Simulation summary

Crystal & Symmetry & System & Method & Remark & Result & lab value \\
\hline
ordered Ba$_{0.5}$Ca$_{0.5}$NbB$_4$ & Immm, No. 71 & - & optB88-vdW & doubtful: it includes the strain energy of another functional's geometry & mixing energy relative to CaNbB$_4$ and BaNbB$_4$ in the P6/mmm structure 44.80 meV atom⁻¹ & - \\
LaAgGa$_2$Al & I$\bar{4}$m2, No. 119 & - & hybrid DFT (HSE06) & - & density of electronic states g(E) within roughly 0.2 eV on either side of the Fermi level 0.202 states/eV per atom & - \\
Ga4As3Sb & Amm2 & on the lattice of In4As3Sb & MN15-L & - & computed band gap 0.00 eV & GaAs0.75Sb0.25 (alloy, F-43m): band gap = 1.08 eV (film, 300 K, photoemission) \\
magnesium aluminate spinel & - & -1.5% strain applied along the [111] axis & MGGAC & - & computed min. direct gap 6.652 eV & - \\
SrPbMgO$_2$ICl & Cm, No. 8 & - & optB88-vdW & - & CBM effective mass 0.64 mₑ & - \\
ZrTa$_3$Ge$_4$Te$_4$ & I4mm, No. 107 & - & DFT (r2SCAN) & doubtful: it includes the strain energy of another functional's geometry & formation energy from the elements -0.41 eV per atom & - \\
TiNbGa$_2$As$_2$ & P4mm, No. 99 & cell parameters taken from TiNbSi$_2$As$_2$ & DFT (r2SCAN) & without LO-TO splitting & maximum zone-center phonon frequency (no LO-TO splitting) 303 cm-1 & - \\
ordered TaAs$_{0.4}$P$_{0.6}$ & P$\bar{6}$m2, No. 187 & - & DFT (PBEsol) & doubtful & basal-plane ρ$_e$-ph at room temperature 28.88 uOhm cm; c-axis ρ$_e$-ph at room temperature 13.87 uOhm cm; electron-phonon coupling constant λ 0.071; electronic mean free path at room temperature 27.02 nm & - \\
ZnZrRuRh & F$\bar{4}$3m, No. 216 & - & DFT (r2SCAN) & - & density 9.776 g/cm³; average nearest-neighbor distance ⟨d$_{NN}$⟩ 2.709 Å; a-axis length 6.257 Å; mean distance d$_{avg}$ of the 8 nearest atoms from the Zn site 2.709 Å & - \\
La5Ta2O12 & C2/m & - & HLE17 & doubtful: a missing or small moment may come from starting with too little spin, or none & density of electronic states g(E) within roughly 0.4 eV on either side of the Fermi level 0.876 states/eV per atom & - \\
Sr3MgO & Pm-3m & - & SevenNet-0 (machine-learned potential) & - & cell volume per atom 29.5 A^3/atom & - \\
rhombohedral lanthanum gallate & R$\bar{3}$c, No. 167 & (0001) biaxial strain, ε$_∥$ = +3.6%, ε$_⊥$ = 0 & HSE12s & - & computed band gap 4.91 eV & unstrained LaGaO3 (Pnma): band gap = 4.4 eV \\
CoPdAs & F$\bar{4}$3m, No. 216 & - & PET-OMat-S (machine-learned potential) & - & cell volume per atom 15.2 A^3/atom & - \\
Ni2Al3In & Pn-3m & - & DFT (r2SCAN) & - & cell volume per atom 16.1 A^3/atom & - \\
Cd2SnO4 & Pbam & +2.4% biaxial strain in the (100) plane & hybrid DFT (HSE06) & without LO-TO splitting & maximum zone-center phonon frequency (no LO-TO splitting) 621 cm-1 & - \\
AgHg$_2$Ga & R3m, No. 160 & - & r2SCAN+SOC & - & cell volume per atom 20.4 A^3/atom & - \\
RhCu2In & I-4m2 & on the lattice of RhZn2In & vdW-DF2 & - & computed band gap 0.00 eV & - \\
ordered AgAl$_{0.5}$Ga$_{0.5}$S$_{1.5}$Te$_{0.5}$ & P1, No. 1 & - & EV93 & doubtful & harmonic mean of the directional hole effective masses 0.556 mₑ & - \\
Cu$_2$Al & P$\bar{3}$m1, No. 164 & - & PET-OMAD-S (machine-learned potential) & - & formation energy from the elements -0.20 eV per atom & Cu2Al (phase not stated): formation enthalpy = -16.5 kcal/mol (298 K) \\
SrZnPdGe$_2$ & I$\bar{4}$m2, No. 119 & - & WC & - & density of electronic states g(E) within roughly 0.2 eV on either side of the Fermi level 0.328 states/eV per atom & - \\
NbWO$_4$ & P$\bar{4}$2$_1$m, No. 113 & - & DFT (r2SCAN) & - & cell volume per atom 11.5 A^3/atom & - \\
CuZn$_2$AlSe$_4$ & I$\bar{4}$2m, No. 121 & - & PET-OMat-S (machine-learned potential) & without LO-TO splitting & maximum zone-center phonon frequency (no LO-TO splitting) 336 cm-1 & - \\
ordered Sn$_{0.5}$Si$_{0.5}$O$_2$ & Cmmm, No. 65 & under biaxial strain of +2% in the (010) plane & MACE-MPA-0 (machine-learned potential) & - & E$_{strained}$ − E$_{unstrained}$ 16.50 meV atom⁻¹; average of the two in-plane principal stresses (tension taken as positive) 12.34 GPa & - \\
WC-type niobium nitride & - & sheared by +1.2% between the [11$\bar{2}$0] and [0001] axes & SOGGA & - & density of electronic states g(E) within roughly 0.2 eV on either side of the Fermi level 0.123 states/eV per atom; E$_{strained}$ − E$_{unstrained}$ 1.147 meV atom⁻¹; shear stress τ 2.899 GPa & - \\
ZrNi$_2$P$_2$ & I4/mmm, No. 139 & under biaxial strain of -0.5% in the (100) plane & hybrid DFT (HSE06) & - & lowest Γ-point phonon frequency excluding acoustic modes (imaginary reported as negative) 158.4 cm-1 & - \\
NbCoSi$_2$ & P4/nmm, No. 129 & - & DFT (r2SCAN) & - & cell volume per atom 13.6 A^3/atom & - \\
ordered In$_{0.4}$Ga$_{0.2}$Al$_{0.4}$P & I$\bar{4}$m2, No. 119 & sheared by +2.25% between the [110] and [001] axes & HLE17 & - & computed min. direct gap 1.888 eV & - \\
YZn2Ga2 & I4/mmm & at 4.5 GPa & hybrid DFT (HSE06) & - & computed band gap 0.00 eV & - \\
Li$_2$CdSiSe$_2$Te$_2$ & Fmm2, No. 42 & - & DFT (r2SCAN) & - & cell volume per atom 27.1 A^3/atom & - \\
rhombohedral CsAg2CeCl6 & R3 & lattice fixed to that of CsNa2CeCl6 & DFT (PBEsol) & - & lowest Γ-point phonon frequency excluding acoustic modes (imaginary reported as negative) -27.28 cm-1 & - \\
Dy$_4$Ni$_4$BiSb$_3$ & P$\bar{4}$3m, No. 215 & - & DFT (PBEsol) & - & formation energy from the elements -0.81 eV per atom & - \\
platinum(II) oxide & P4$_2$/mmc, No. 131 & - & DFT (r2SCAN) & - & computed band gap 0.00 eV & PtO (phase not stated): band gap = 1.3 eV (anodic passive film on the metal) \\